Simulation summary

With vdW-DF-C09, we obtain for the (110) facet of WPtNi (I4mm) (5.8-Å-thick slab) a DOS near E_F (about ±0.2 eV) of 0.992 states/eV per atom.
Calculations on the point defect Fe_Co in L21 Co₂MnGa (1 in every 16 substituted) with DFT (PBEsol) (remark: doubtful) yield a DOS near E_F (about ±0.4 eV) of 0.705 states/eV per atom, a spin polarization ratio near the Fermi energy of 62.00 %, a net spin magnetic moment per cell of 31.51 μ_B and a max. atomic spin moment m_s of 2.658 μ_B.
Calculations on the point defect Sn_Hf (12-fold site) in a sheet of HfSTe (1 in every 12 substituted) with HSE06 hybrid DFT (remark: doubtful) yield a CBM depth below vacuum of 5.08 eV.
Calculations on the point defect Hf_Cu in tricopper nitride (Pm3̄m) (1 in every 24 substituted) with HSE06 hybrid DFT (remark: doubtful: it includes the strain energy of another functional's geometry) yield a substitution energy of 1.30 eV.
With RS-DDH, we obtain for NaCl-type strontium monosulfide a calculated maximum gap around the Fermi energy of 4.035 eV and a calculated ε(lowest unoccupied) − ε(highest occupied) of 4.035 eV. In experiments on it, the band gap is 4.1 eV.
Calculations on AlGa₃PAs₂Sb (P1) with optB88-vdW yield a directionally averaged hole effective mass (harmonic mean) of 0.082 m₀ and an energy relative to the composition-weighted average of Ga₄PAs₂Sb and Al₄PAs₂Sb in their I4̄ forms of 3.144 meV/atom.
With DFT-LDA, we obtain for the point defect Zr_Cu⁰ in MgZr₄Cu (P4/mmm) (24-atom cell, μ_i = μ_i(pure element)) (remark: doubtful: it includes the strain energy of another functional's geometry) a formation energy of 1.21 eV.
Calculations on the (110) facet of Mn₂NiAl₃ (P4/mmm) (5.9-Å-thick slab) with WC (remark: doubtful) yield a spin polarization ratio near the Fermi energy of -31.54 %.
With DFT (PBEsol), we obtain for YFeCrSi₂ (I4̄m2) a bulk modulus K of 142 GPa.
With DFT (PBEsol), we obtain for the point defect H_O (site 1 of 2) in dimagnesium silicate (P3̄m1) (1 in every 24 substituted) a net spin magnetic moment per cell of 1 μ_B and a max. atomic spin moment m_s of 0.144 μ_B.
Calculations on MnFe₂Ni₃ (C2/m) with MACE-MPA-0 (machine-learned potential) yield a V/N of 11.4 Å^3/atom.
With r2SCAN meta-GGA, we obtain for the point defect Cl_Te (site 3 of 3) in La₆GeTe₅ (C2/m) (1 in every 15 substituted) a substitution energy of 0.20 eV.